Computed values

With r2SCAN+D4, we obtain for a (0001)-oriented 2H-TaS₂ surface a vacuum work function of 5.96 eV. As measured, TaS2 (P63/mmc) has a work function of 5.6 eV. Calculations on a (310)-oriented tetragonal Al₁₂La surface in I4/mmm with r²SCAN yield a vacuum work function of 4.06 eV.